- SrGa₂Si₄ (Cmc2₁), no spin: DFT-r2SCAN formation energy -0.2 eV/atom
- Mn₂RuGa (F4̄3m): DFT-r2SCAN formation energy -0.3 eV/atom
- Bi₂Sb₂Po₂Te (R3̄m), start: HSE06: G0W0@HSE06 with spin-orbit coupling G0W0 class margin 0.47 eV, E_inv (G0W0, negative for inverted bands) -1.16 eV, lasting inversion energy E_inv at the G_0W_0 level -0.47 eV
- C21N (P-1), no spin: r2SCAN+rVV10 density 2.33 g cm⁻³, E_coh per atom 7.54 eV/atom
- B20 MnSi (P2₁3): DFT-PBEsol magnetization M 0.5 μ_B/atom; vs experiment: saturation moment per atom = 0.2 μB (below Curie temperature)
- AgTaS₃ (Pnma): G0W0@r2SCAN (with r2SCAN's spin-orbit coupling added) minimum vertical band gap from one-shot GW with spin-orbit coupling 1.27 eV, theoretical Eg,dir − Eg (G0W0+SOC) 0.07 eV
- MgIn₂SiN₄ (I4̄): DFT-r2SCAN formation energy -0.7 eV/atom
- Fe4Si5O5(PO4)(P2O7)5 (P1): r2SCAN+U (remark: the magnetic order is undecided) magnetization M 0.0 μ_B/atom
- W₃Ni₃BP₂ (P6̄2m): DFT-r2SCAN center of gravity of the occupied Ni d-projected DOS -2.91 eV
- NiVTeS3 (P3): r2SCAN+rVV10 (remark: the magnetic order is undecided) magnetization M 0.2 μ_B/atom
- RhZrTe₄ (P2₁/m): r2SCAN+rVV10 formation energy -0.6 eV/atom
- HfTiReAu (P4/nmm): DFT-r2SCAN bulk elastic modulus 193 GPa
- Gd₃Nb₄O₃ (I4/mmm): DFT-r2SCAN site magnetic moment (max.) 6.95 μ_B, saturation magnetic polarisation Js 0.00 T, magnitude of the spin polarisation of the Fermi-level density of states 0.00 %
- Mo₄Ir₅Ge (P1): DFT-r2SCAN average volume per atom 15 Å3/atom
- CoSnAs (Pmn2₁): the learned potential PET-OMATPES, at its own relaxed structure and not DFT's volume after relaxation with a machine learning potential 17.60 Å3/atom, E_f (MLIP energies, MLIP-relaxed geometries) -0.097 eV/atom, formation energy with respect to competing phases, with relaxations and energies from the same ML interatomic potential 56 meV/atom
- NiCoTe₃ (Cmc2₁): r2SCAN+rVV10 (remark: the magnetic order is undecided) magnetization M 0.2 μ_B/atom
- MnFeGe (P-3m1): DFT-r2SCAN bulk elastic modulus 96 GPa
- MoCrAl₂Ge₂ (P3₁12): DFT-r2SCAN density 6.56 g cm⁻³, E_coh per atom 4.18 eV/atom, DOS(EF) 0.255 per eV per atom
- ScNi (Cmcm): DFT-r2SCAN formation energy -0.4 eV/atom; vs experiment: ScNi (Pm-3m): formation enthalpy = -89.4 kJ/mol (powder, direct synthesis calorimetry)
- Sr₂InAlO₅ (I4/mmm): DFT-r2SCAN formation energy -2.7 eV/atom
- MgAl₂GeO₆ (R3̄): DFT-r2SCAN magnetization M 0.0 μ_B/atom
- HfGe₂N₄ (P6₃/mmc): DFT-r2SCAN formation energy -0.6 eV/atom
- LiInSe₂ (Pna2₁): the Wannier-Mott model (on r2SCAN's masses and permittivity) (remark: by the Wannier-Mott model) theoretical binding energy of the exciton associated with the optical gap 0.09 eV
- (023) ZnHf₂O₅ surface (Cmcm): DFT-r2SCAN γ_surf 1.1 J m⁻²
- Zr₂Cr₃Si₅ (P4̄m2): DFT-r2SCAN density 5.27 g cm⁻³, energy relative to competing phases 221 meV/atom, E_coh per atom 4.83 eV/atom, DOS(EF) 0.51 per eV per atom
- Y₃O₄ (C2/c): DFT-r2SCAN formation energy -3.6 eV/atom
- Ni₄RhIn (P3m1): DFT-r2SCAN average volume per atom 13 Å3/atom
- Ti₂MoAs₅ (Cm): r2SCAN+rVV10 magnetization M 0.0 μ_B/atom
- Sc₆Ni₈Pt₈Si₇ (Fm3̄m): DFT-r2SCAN average volume per atom 14 Å3/atom
- zeta-Fe₂N: DFT-PBEsol bulk elastic modulus 260 GPa; vs experiment: bulk modulus = 162 GPa (ζ)
- CuPdO₂ (P2/m): r2SCAN+U site magnetic moment (max.) 0.62 μ_B, saturation magnetic polarisation Js 0.00 T, energetic preference for ferromagnetism over the lowest-lying alternative ordering -16 meV per magnetic atom
- NbPTe₃Se (P1): r2SCAN+rVV10 average volume per atom 26 Å3/atom